Calculated properties

crystal  symmetry  system  functional  remark  result  experiment
Pd3PtNi8  C2/m, #12  -  EAM (force field)  -  mean atomic volume 12.2 Å³ per atom  -
In2MnSnTe4  I-42m, #121  -  PBE  -  theoretical electronic band gap 0.00 eV  -
defect chalcopyrite zinc indium selenide  -  -  HSE06  -  theoretical smallest valence-to-conduction band gap at the same k-point 1.948 eV  smallest direct gap 1.82 eV (thiogallate, 300 K, optical)
HfNb4C5  R-3m, #166  -1.2% (0001) biaxial strain  PBE  -  relative change in the (0001) interplanar spacing 0.797 %  -
HfSTe  -  nanosheet, -1% equibiaxial in-plane strain  PBE  -  avg. NN distance r_NN 2.658 angstrom; thickness between the outermost atoms 3.229 angstrom; shortest Te–X distance (X in the first shell) 2.898 angstrom; maximum distance from Te to its first-shell neighbors 2.898 angstrom  -
LaPrZn6Si4  P6/mmm, #191  -1.2% (0001) biaxial strain  PBEsol  doubtful  electronic DOS in a window of about ±0.4 eV centered on the Fermi energy 0.889 states/eV per atom; E_strained − E_unstrained 1.611 meV/atom  -
Hg3Se2Te  P-3m1  -  r2SCAN  doubtful  formation enthalpy -0.07 eV atom⁻¹  -
Bi  C2/m  -  PBE  -  shortest Bi nearest-neighbor distance 3.212 angstrom  -
Li6MgCl8  Fm-3m, #225  -2.25% biaxial strain in (110), no Poisson relaxation  PET-OMAD-S (machine-learned potential)  -  E_strained − E_unstrained 4.198 meV/atom; mean in-plane normal stress in the tension-positive convention -1.832 GPa  -
CaSrTi2O6  Fm-3m, #225  -  MACE-MPA-0+D3(BJ) (machine-learned potential)  -  softest optical mode frequency at q = 0 (negative if unstable) -170.1 cm-1  -
Li2TaNbO6  P4/m, #83  pressurized to 1.5 GPa  HSE06@PBE  -  theoretical smallest valence-to-conduction band gap at the same k-point 4.211 eV  -
WTi3O8  C222  -1.5% biaxial strain in the (010) plane  PBEsol  -  maximum spin magnetic moment on a single atom 0.447 Bohr magnetons; E_strained − E_unstrained 4.100 meV/atom; mean in-plane normal stress in the tension-positive convention -3.679 GPa  -
ordered Mg0.25Zn0.75O  P3m1, #156  -0.5% (11-20) biaxial strain  PBEsol  -  lattice parameter a 3.244 angstrom; c 10.31 angstrom; D_calc 5.001 g/cm^3; avg. NN distance r_NN 1.970 angstrom; shortest Mg–X distance (X in the first shell) 1.959 angstrom; maximum distance from Mg to its first-shell neighbors 1.981 angstrom  -
vanadium(IV) sulfide  -  nanosheet, +2.4% equibiaxial in-plane strain  r2SCAN  doubtful  work function 5.54 eV  -
wurtzite cadmium(II) sulfide  -  uniaxial strain ε = +1% along [11-20]  PBEsol  -  mean atomic volume 24.7 Å³ per atom  unstrained CdS (P63mc): volume 25.12 Å³/atom (diffraction)
Ga2InN3  C2/m  -  PBEsol  -  D_calc 7.740 g/cm^3; avg. NN distance r_NN 2.123 angstrom; lattice parameter a 16.05 angstrom; unit-cell edge length b 3.080 angstrom; c 5.449 angstrom; β (conventional cell) 109.3 °  -
cubic tricesium antimonide  -  -  PBE  without LO-TO splitting  ω_max(Γ) 65 cm-1  -
ZrSnSe4  C2/m, #12  uniaxial strain ε = +2% along [001]  r2SCAN+D3(BJ)  -  mean atomic volume 26.3 Å³ per atom  -
BaCaC2O6  R-3m, #166  -  PBEsol+D3(BJ)  -  m_e* 0.73 m0  -
ScInGa2O6  R3, #146  -  MACE-MPA-0+D3(BJ) (machine-learned potential)  -  softest optical mode frequency at q = 0 (negative if unstable) 146.4 cm-1  -
MnFeNi2  Imm2, #44  +1% (001) biaxial strain  PBEsol  -  electronic DOS in a window of about ±0.4 eV centered on the Fermi energy 1.373 states/eV per atom; maximum spin magnetic moment on a single atom 2.310 Bohr magnetons; E_strained − E_unstrained 1.923 meV/atom; mean in-plane normal stress in the tension-positive convention 2.735 GPa  -
WTi3CN3  P3m1, #156  uniaxial strain ε = +1.5% along [11-20]  CHGNet 0.3.0 (machine-learned potential)  -  mean atomic volume 10.2 Å³ per atom  -
GaAl2As3  P3m1, #156  under uniaxial strain of +1.6% in the [1-100] direction, other dimensions fixed  MS2  -  directional harmonic mean hole mass ⟨1/m_h*⟩⁻¹ 0.219 m0; E_strained − E_unstrained 2.588 meV/atom; uniaxial stress (tension positive) 2.236 GPa  -
CaPbO2  Pmma, #51  -  MACE-MPA-0 (machine-learned potential)  -  formation enthalpy -2.04 eV atom⁻¹  -
AuGaTe2  C2/m  -  PBE  -  electronic DOS in a window of about ±0.2 eV centered on the Fermi energy 0.537 states/eV per atom; average Fermi velocity 8.120 10⁵ m/s  -
HfGeSn2O8  Pmm2, #25  -  r2SCAN+rVV10  -  directional harmonic mean hole mass ⟨1/m_h*⟩⁻¹ 1.710 m0  -
NiPdSi2  Pmc21, #26  -  PBEsol  -  electronic DOS in a window of about ±0.2 eV centered on the Fermi energy 0.265 states/eV per atom  -
Cs2FI  R-3m  -  PBE  without LO-TO splitting  ω_max(Γ) 128 cm-1  -
LuYAg6  R-3m, #166  -  SevenNet-l3i5 (machine-learned potential)  without LO-TO splitting  ω_max(Γ) 151 cm-1  -
Lu2GaScO6  P-6m2, #187  +3% shear deformation between [11-20] and [1-100]  PBE  -  theoretical electronic band gap 2.96 eV  -
RhCoAl2  P4/mmm, #123  -  PBE  -  net magnetization 0.06 Bohr magnetons per atom  -
CdBiS2Cl  -  nanosheet  PBEsol  -  CBM depth below vacuum 4.65 eV  -